DFT results

Ga2Al3P5 in C2; PBEsol; average volume per atom: 20.3 Å³ per atom
tetragonal Au3InSb2 in I4/mmm; TM; average volume per atom: 22.4 Å³ per atom
BaCaAs2 in P-6m2; r2SCAN; average volume per atom: 31.6 Å³ per atom
cubic Ra2ZnWO6 in Fm-3m; HISS; average volume per atom: 13.8 Å³ per atom
Ca6GeO8 in Fm-3m; SevenNet-0+D3(BJ) (machine-learned potential); average volume per atom: 13.9 Å³ per atom
tetragonal SrInN in P4/nmm; PET-OMAD-S (machine-learned potential); average volume per atom: 20.3 Å³ per atom
triclinic As4Te3SeCl4 in P1; rVV10; average volume per atom: 27.4 Å³ per atom
LaTiPd2Zn in I-4m2; r2SCAN+rVV10; average volume per atom: 19.5 Å³ per atom
tetragonal LaPtGa3 in I4mm; r2SCAN+SOC; average volume per atom: 20.0 Å³ per atom
wurtzite BP, +0.5% (10-10) biaxial strain; r2SCAN0; average volume per atom: 11.6 Å³ per atom [observed: unstrained BP (F-43m): volume = 11.68 Å³/atom (diffraction)]
GaAl3P3Sb in Pmm2; OFR2; average volume per atom: 22.3 Å³ per atom
tetragonal SiGe9 in I-4m2; r2SCAN; average volume per atom: 22.5 Å³ per atom
rhombohedral COS in R3m; optPBE-vdW; average volume per atom: 21.6 Å³ per atom
rhombohedral Ti3S3Se2Te in R3, ε_[0001] = +1.2%, uniaxial; HSE06+D3(BJ); average volume per atom: 20.1 Å³ per atom
Zr2RuSi2 in Immm; r2SCAN+rVV10; average volume per atom: 16.6 Å³ per atom
tetragonal Ca2AgSn in P4/mmm; PET-OMAD-S (machine-learned potential); average volume per atom: 25.5 Å³ per atom
rhombohedral MnSiO3 in R-3, +1.6% (0001) biaxial strain; HSE06; average volume per atom: 9.7 Å³ per atom [observed: unstrained MnSiO3 (P-1): volume = 11.50 Å³/atom (diffraction)]
tetragonal Hf3Te2 in I4/mmm; LDA; average volume per atom: 23.2 Å³ per atom
orthorhombic Li3Rh6Si2Ge in Immm; PET-MAD-S 1.6 (machine-learned potential); average volume per atom: 12.1 Å³ per atom
ZnCd3S2Se2 in R3m; HISS; average volume per atom: 20.4 Å³ per atom
cubic Cu3Sn in Pm-3m; vdW-DF3-opt1; average volume per atom: 14.0 Å³ per atom [observed: Cu3Sn (Cmcm): volume = 14.29 Å³/atom (293 K, diffraction)]
EuGe2-type BaSi2; MACE-MPA-0 (machine-learned potential); average volume per atom: 25.7 Å³ per atom [observed: volume = 25.20 Å³/atom (diffraction)]
tetragonal AlInO2 in I4mm, ε_[110] = -1%, uniaxial; PBEsol; average volume per atom: 14.9 Å³ per atom
trigonal Be5CdTe6 in P31m; rMS-RPBEl; average volume per atom: 24.7 Å³ per atom